DFT results

DFT-r2SCAN gives ordered YScSe1.5S0.5 (space group No. 6) (-1% (001) biaxial strain) a cell volume per atom of 21.3 A^3/atom.
DFT-r2SCAN predicts that ZrMoN (space group P4/nmm) (at 12 GPa) has a unit-cell edge length a of 3.171 Å, a c of 7.693 Å, a mass density of 8.637 g/cm³, an avg. NN distance r_NN of 2.190 Å, a minimum first-shell distance around N of 2.165 Å and a first-shell N bond distance (max.) of 2.249 Å.
DFT-PBEsol predicts that MoSi2 (space group No. 63) has a cell volume per atom of 13.5 A^3/atom. Experiment gives MoSi2 (I4/mmm) a volume of 13.42 Å³/atom (diffraction).
DFT (LDA) gives CrVZr2 (space group No. 166) (constrained to the Zr2VMo lattice) a magnetic moment per atom of 0.39 μ_B/atom.
r2SCAN+SOC gives ordered Mo0.5W0.5Ge2 (space group No. 65) an average DOS within approximately ±0.4 eV of the Fermi level of 0.216 states/eV per atom and a formation energy referenced to the I4/mmm phases of WGe2 and MoGe2 of -2.031 meV atom⁻¹.
DFT-PBEsol gives Ni2HfSi2 (space group No. 139) (remark: without LO-TO splitting) a highest-frequency Γ mode without LO–TO splitting of 520 cm-1.
DFT-r2SCAN predicts that B4P3Sb (space group P3m1) has a unit-cell edge length a of 3.321 Å, a c of 11.05 Å, a mass density of 4.055 g/cm³, an avg. NN distance r_NN of 1.997 Å, a minimum first-shell distance around Sb of 2.130 Å and a first-shell Sb bond distance (max.) of 2.289 Å.
DFT-r2SCAN gives GaHfCa (space group No. 129) a resistivity ρ at 300 K of 60.3 μΩ cm.
MACE-MPA-0 (machine-learned potential) gives AlGeO3 (space group P-31m) a formation energy from the elements of -2.37 eV atom⁻¹.
DFT-r2SCAN predicts that ordered Cd0.75Hg0.25S (space group No. 215) has a lattice thermal conductivity at 300 K, averaged over x, y and z of 3.013 W m-1 K-1 and a direction-averaged lattice contribution to the thermal conductivity at 300 K with every element isotopically pure of 3.073 W m-1 K-1.
DFT (LDA) gives SnTaBa2O6 (space group No. 123) (at 16 gigapascals) an average DOS within approximately ±0.2 eV of the Fermi level of 0.288 states/eV per atom.
optB88-vdW gives In4Sr (space group No. 139) a calculated energy band gap of 0.00 eV.
MS2 gives PtAg7 (space group No. 225) (constrained to the Rh7Pt lattice) a calculated energy band gap of 0.00 eV.
BEEF-vdW gives Be2SrAs2 (space group No. 139) an effective mass of electrons of 0.56 m_0.
DFT-r2SCAN predicts that Sn4CdSe5 (space group No. 87) (remark: doubtful: the cell's symmetry or starting geometry may have kept it from a lower structure) has a lowest zone-center optical phonon frequency (negative if imaginary) of -46.52 cm-1.
DFT (LDA) predicts that TiS3 (space group No. 11) has a cell volume per atom of 17.1 A^3/atom. Measurements on it find a volume of 18.12 Å³/atom (293 K, diffraction).
MACE-MPA-0 (machine-learned potential) predicts that ordered K1.5Rb0.5CuSb (space group No. 6) has a polycrystalline shear modulus in the Voigt-Reuss-Hill approximation of 8.90 GPa, a VRH Young's modulus of 23.29 GPa, a Poisson's ratio (Voigt–Reuss–Hill average) of 0.309, a v_L (polycrystal) of 3.026 km/s, a transverse elastic wave velocity in the polycrystal of 1.593 km/s and a Debye temperature Θ_D from the average sound velocity of 163.8 K.
DFT-r2SCAN gives Ga7Sb5As2 (space group No. 160) (at 1 gigapascals) a lowest zone-center optical phonon frequency (negative if imaginary) of 29.12 cm-1.
DFT (LDA) predicts that NiRh2Sb (space group No. 139) has a magnetic moment per atom of 0.00 μ_B/atom.
DFT (LDA) gives ordered WGe0.5Si1.5 (space group No. 38) an average DOS within approximately ±0.2 eV of the Fermi level of 0.117 states/eV per atom.
DFT-HSE06 predicts that GaTlTe2 (space group No. 156) has a calculated energy band gap of 0.33 eV. In the lab, GaTlTe2 (I4/mcm) shows a band gap of 1.2 eV (indirect).
DFT-PBEsol predicts that ordered Cs0.5Rb0.5Na0.25Li0.75S (space group No. 42) (remark: without LO-TO splitting) has a highest-frequency Γ mode without LO–TO splitting of 357 cm-1.
HSEsol predicts that CuGdOSe (space group No. 129) (under uniaxial strain of +2.25% in the [100] direction) (remark: without LO-TO splitting) has a highest-frequency Γ mode without LO–TO splitting of 509 cm-1.
DFT-r2SCAN predicts that Mo3WO12 (space group Cm) (remark: without LO-TO splitting) has a highest-frequency Γ mode without LO–TO splitting of 1027 cm-1.
DFT-r2SCAN predicts that In4As2NP (space group No. 8) (under uniaxial strain of +3% in the [001] direction) has a cell volume per atom of 24.4 A^3/atom.
DFT-HSE06 predicts that hcp Al (space group No. 194) (under uniaxial strain of +1.6% in the [0001] direction, other dimensions fixed) (remark: doubtful: the k-mesh, or the interpolation on it, may be too coarse) has an average DOS within approximately ±0.2 eV of the Fermi level of 0.382 states/eV per atom.
HSE12s gives Mo2C (space group No. 162) an average DOS within approximately ±0.2 eV of the Fermi level of 0.505 states/eV per atom.
DFT-r2SCAN predicts that ordered In0.5Ga0.5P0.5As0.5 (space group No. 17) has a polycrystalline shear modulus in the Voigt-Reuss-Hill approximation of 39.91 GPa, a VRH Young's modulus of 100.6 GPa, a Poisson's ratio (Voigt–Reuss–Hill average) of 0.260, a theoretical Vickers hardness (H_v, empirical model) of 6.026 GPa and a v_L (polycrystal) of 4.968 km/s.
TM predicts that HfSn2 (space group Cmcm) has an average DOS within approximately ±0.2 eV of the Fermi level of 0.361 states/eV per atom.
DFT-r2SCAN predicts that ordered AuAlSe1.5Te0.5 (space group No. 5) (at 6 gigapascals) has a lowest zone-center optical phonon frequency (negative if imaginary) of 46.02 cm-1, a mean electronic dielectric constant ε_∞ of 9.508 and a static refractive index n(0) averaged over directions of 3.084.
DFT-HSE06 gives SnSiO4 (space group Cmmm) (-1% uniaxial strain along [001]) a calculated direct band gap of 4.155 eV.
DFT-PBEsol gives AlCsC2O6 (space group No. 148) a mean electronic dielectric constant ε_∞ of 2.697, a static refractive index n(0) averaged over directions of 1.642 and an optical birefringence (extraordinary minus ordinary) of -0.139.